Simulation summary

Fe3 Ga4 Si1 (P-1) by DFT-r2SCAN => largest atomic moment 2.41 μB, magnetisation 0.00 T, size of the spin polarisation at Fermi level 0.00 %, lead of parallel spins over the best other order -35 meV per magnetic atom
HoY3 (P63/mmc) by DFT-r2SCAN (remark: 4f moments left out) => largest atomic moment 0.40 μB, magnetisation 0.23 T, size of the spin polarisation at Fermi level 4 %, lead of parallel spins over the best other order 7 meV per magnetic atom
F1 Gd1 O4 S1 (P2_1/c) by DFT-r2SCAN (remark: the magnetic order is undecided) => largest atomic moment 6.88 μB, magnetisation 0.00 T, lead of parallel spins over the best other order 0.0 meV per magnetic atom
Co1 H1 Pr1 Sb1 (P4/nmm) by DFT-r2SCAN (remark: 4f moments left out) => largest atomic moment 1.26 μB, magnetisation 0.00 T, size of the spin polarisation at Fermi level 0.00 %, lead of parallel spins over the best other order -5 meV per magnetic atom
Sr2Cu(BO3)2 (P21/c) by DFT-r2SCAN (remark: the magnetic order is undecided) => largest atomic moment 0.66 μB, magnetisation 0.09 T, lead of parallel spins over the best other order 0.0 meV per magnetic atom
Hf1 Mn1 (Fd-3m) by DFT-r2SCAN => largest atomic moment 3.19 μB, magnetisation 0.00 T, size of the spin polarisation at Fermi level 2 %
Al2 Co1 Mn1 (P4/mmm) by DFT-r2SCAN => largest atomic moment 2.89 μB, magnetisation 0.60 T, size of the spin polarisation at Fermi level 10 %, lead of parallel spins over the best other order 58 meV per magnetic atom
CrCu3Si8P12 (P1) by HSEsol => largest atomic moment 3.44 μB, magnetisation 0.00 T, lead of parallel spins over the best other order -29 meV per magnetic atom
As1 Sc3 Te1 (P2_1/m) by r2SCAN+rVV10 (remark: the magnetic order is undecided) => largest atomic moment 0.22 μB, magnetisation 0.00 T, size of the spin polarisation at Fermi level 0.00 %, lead of parallel spins over the best other order -3 meV per magnetic atom
Cr1 Pt2 (I4/mmm) by DFT-r2SCAN => largest atomic moment 2.82 μB, magnetisation 0.00 T, size of the spin polarisation at Fermi level 0.00 %, lead of parallel spins over the best other order -380 meV per magnetic atom
high-temperature clinopyroxene LiCrSi2O6 by DFT-HSE06 => largest atomic moment 2.41 μB, magnetisation 0.00 T, lead of parallel spins over the best other order -2 meV per magnetic atom [expt.: LiCrSi2O6 (P21/c): ordered moment = 2.06 μB (for Cr, by neutron diffraction)]
CrZrSbO6 (P42nm) by r2SCAN+U => largest atomic moment 2.46 μB, magnetisation 0.00 T, lead of parallel spins over the best other order -2 meV per magnetic atom
Ca1 Mn1 O6 Te1 (P312) by DFT-HSE06 => largest atomic moment 2.60 μB, magnetisation 0.00 T, lead of parallel spins over the best other order -2 meV per magnetic atom
Li7Ba2NiN4 (Imm2) by DFT-r2SCAN (remark: the magnetic order is undecided) => largest atomic moment 0.71 μB, magnetisation 0.06 T, size of the spin polarisation at Fermi level 80 %, lead of parallel spins over the best other order 1 meV per magnetic atom
I4 Li1 Mn1 (P2_1/c) by r2SCAN+rVV10 => largest atomic moment 4.01 μB, magnetisation 0.00 T, lead of parallel spins over the best other order -7 meV per magnetic atom
Zr6Ru7Al16 (Fm-3m) by DFT-r2SCAN => largest atomic moment 0.20 μB, magnetisation 0.00 T, size of the spin polarisation at Fermi level 0.00 %, lead of parallel spins over the best other order -5 meV per magnetic atom
Sr7Mn4GaSb4O24 (P1) by DFT-HSE06 => largest atomic moment 3.97 μB, magnetisation 0.02 T, lead of parallel spins over the best other order -2 meV per magnetic atom
Pd2 Pt1 Sc8 (C2/m) by DFT-r2SCAN (remark: the magnetic order is undecided) => largest atomic moment 0.17 μB, magnetisation 0.04 T, size of the spin polarisation at Fermi level 9 %, lead of parallel spins over the best other order 1 meV per magnetic atom
SrCo2Ga3 (Cmcm) by DFT-r2SCAN => largest atomic moment 1.51 μB, magnetisation 0.00 T, size of the spin polarisation at Fermi level 0.00 %, lead of parallel spins over the best other order -19 meV per magnetic atom
Fe1 O6 Si2 Zn1 (C2/c) by r2SCAN+U+rVV10 => largest atomic moment 3.43 μB, magnetisation 0.00 T, lead of parallel spins over the best other order -1 meV per magnetic atom
ZrMn3Pd12 (P4/mmm) by DFT-r2SCAN (remark: the magnetic order is undecided) => largest atomic moment 4.21 μB, magnetisation 0.00 T, size of the spin polarisation at Fermi level 0.00 %, lead of parallel spins over the best other order -4 meV per magnetic atom
Co5 Fe2 Si1 (P4/mmm) by DFT-r2SCAN => largest atomic moment 3.04 μB, magnetisation 1.89 T, size of the spin polarisation at Fermi level 58 %, lead of parallel spins over the best other order 127 meV per magnetic atom
Mn4 Ni2 O12 Zn3 (C2/c) by r2SCAN+U => largest atomic moment 3.34 μB, magnetisation 0.54 T, lead of parallel spins over the best other order -15 meV per magnetic atom
Fe1 Mn1 Zr1 (Cmcm) by DFT-r2SCAN => largest atomic moment 3.10 μB, magnetisation 0.98 T, size of the spin polarisation at Fermi level 32 %, lead of parallel spins over the best other order 7 meV per magnetic atom
Co6 Fe1 Mn5 (Cmmm) by DFT-r2SCAN => largest atomic moment 3.07 μB, magnetisation 2.14 T, size of the spin polarisation at Fermi level 84 %, lead of parallel spins over the best other order 26 meV per magnetic atom
As1 La1 Li1 (P-6m2) by r2SCAN+rVV10 => largest atomic moment 0.30 μB, magnetisation 0.16 T, size of the spin polarisation at Fermi level 37 %, lead of parallel spins over the best other order 6 meV per magnetic atom
TiTa3 (Fm-3m) by DFT-r2SCAN => largest atomic moment 0.74 μB, magnetisation 0.19 T, size of the spin polarisation at Fermi level 3 %, lead of parallel spins over the best other order 30 meV per magnetic atom
Hg1 Mn1 O6 Te1 (P312) by DFT-HSE06 (remark: the magnetic order is undecided) => largest atomic moment 2.60 μB, magnetisation 0.00 T, lead of parallel spins over the best other order 0.0 meV per magnetic atom
Cs15 I48 Ta8 Tl1 (Cm) by r2SCAN+rVV10 => largest atomic moment 0.69 μB, magnetisation 0.03 T, lead of parallel spins over the best other order 2 meV per magnetic atom
Al1 Co2 Fe2 Ni1 (P-3m1) by DFT-r2SCAN => largest atomic moment 3.08 μB, magnetisation 1.67 T, size of the spin polarisation at Fermi level 65 %, lead of parallel spins over the best other order 107 meV per magnetic atom
Ir1 Ta1 Ti4 (C2/m) by DFT-r2SCAN => largest atomic moment 0.50 μB, magnetisation 0.00 T, size of the spin polarisation at Fermi level 0.00 %, lead of parallel spins over the best other order -7 meV per magnetic atom
Co4 Gd3 Ge4 (I-43m) by DFT-r2SCAN => largest atomic moment 7.15 μB, magnetisation 0.00 T, size of the spin polarisation at Fermi level 0.00 %, lead of parallel spins over the best other order -40 meV per magnetic atom